Calculated properties

formula	functional	volume [Å³/atom]	expt.
phenacite-type zinc germanate	SCAN	13.3	volume 13.41 Å³/atom (diffraction)